Computed values

## Ca-Ni-In compound Ca3Ni4In4 (I-43m), (001) face, 11.5 Å slab
HISS results
theoretical band gap: 0.0 eV

## Sc-Zn-Ga compound ScZn2Ga2 (I4/mmm)
HSE06 results
theoretical band gap: 0.0 eV

## HfZrSn (Pnma), (001) surface, 13.6 Å film
HISS+SOC results
theoretical band gap: 0.0 eV

## CuAgSnS2Se (P21)
HSE06 results
theoretical band gap: 0.8 eV

## La-Hg compound LaHg2, film with its surfaces parallel to the (11-20) planes, around 8 angstroms thick, outermost mercury swapped out for gallium
r2SCAN results
theoretical band gap: 0.0 eV

## Br2HLa (P6_3/mmc)
r2SCAN+rVV10 results
theoretical band gap: 4.3 eV

## ordered Ta1.5Nb0.5Mo (P4/mmm), (110) face, 9.1 Å slab
r2SCAN+SOC results
theoretical band gap: 0.0 eV

## Sr-Pd-In compound SrPdIn4 (P2_1/m), (100) face, 8.8 Å slab
OFR2 results
theoretical band gap: 0.0 eV

## tin sulfide (Sn5S6) (C2/m), (010) face, 16.9 Å slab
BEEF-vdW results
theoretical band gap: 0.4 eV

## scandium gold silicide (ScAu2Si) (Cmcm), (001) face, 3.5 Å slab
HSE06 results
theoretical band gap: 0.0 eV

## Sn2PtSe6 (P-31m)
HSE12 results
theoretical band gap: 1.7 eV

## Li-Zn-Ag-Cu compound Li10ZnAgCu2 (C2)
HSE12 results
theoretical band gap: 0.0 eV

## Br5PRb2 (I4mm), (100) face, 19.3 Å slab
HSE06 results
theoretical band gap: 3.0 eV

## S2Te2Y3 (C2/m), (001) face, 21.5 Å slab
PBEsol results
theoretical band gap: 0.0 eV

## ordered Cd0.5Hg0.5S0.25Te0.75 (Cm), (010) face, 4.5 Å slab
HSE06 results
theoretical band gap: 2.3 eV

## La4NP2Sb (Cmcm)
r2SCAN results
theoretical band gap: 0.0 eV

## Al3AsSb2 (P6_3mc), (10-10) face, 3.7 Å slab
LDA results
theoretical band gap: 1.5 eV

## Mg-Co-Zn compound MgCoZn12 (C2/m), (100) face, 10.4 Å slab
HSE06 results
theoretical band gap: 0.0 eV

## Ta-Nb-Mo compound TaNb2Mo3 (Amm2), (010) face, 4.8 Å slab
HSE06 results
theoretical band gap: 0.0 eV

## ordered Mg0.5Cd0.5Te0.5S0.5 (Cm)
r2SCAN results
theoretical band gap: 1.7 eV

## ZrRuRhGa (F-43m)
HSE06 results
theoretical band gap: 0.0 eV

## hafnium platinum germanide (HfPtGe) (P-62m)
HSE06 results
theoretical band gap: 0.0 eV

## VRh (P2/m), (001) surface, 19.5 Å film
r2SCAN results
theoretical band gap: 0.0 eV

## Fe-Rh-Cu compound Fe4Rh5Cu (P4/mmm), (101) face, 5.8 Å slab
HSE06 results
theoretical band gap: 0.0 eV

## InGa2Sn (P4/nmm), (101) surface, 12.3 Å film
r2SCAN-L results
theoretical band gap: 0.0 eV

## CaAuZn3, (100) film, about 8 Å thick, with Ag for the outermost Au
HSE06 results
theoretical band gap: 0.0 eV

## sodium chromium selenide (NaCrSe2) (R3m), (11-20) face, 5.6 Å slab
HSE06 results
theoretical band gap: 0.0 eV

## AcLaS4 (Cm)
HISS+SOC results
theoretical band gap: 3.4 eV

## Ag3AsCs3P (R3m)
DD-RSH-CAM results
theoretical band gap: 2.4 eV

## ordered B2CSe0.5S0.5 (I-4)
rMGGAC results
theoretical band gap: 1.6 eV

## ordered Mg0.2Cd0.8Se0.4Te0.6 (Cm), (010) face, 8.9 Å slab
HSE06 results
theoretical band gap: 2.4 eV

## CaCl2-type O2Pt, (110) face, 15.9 Å slab
r2SCAN results
theoretical band gap: 0.0 eV
measured: O2Pt (P-3m1): band gap 1.3 eV (film, optical)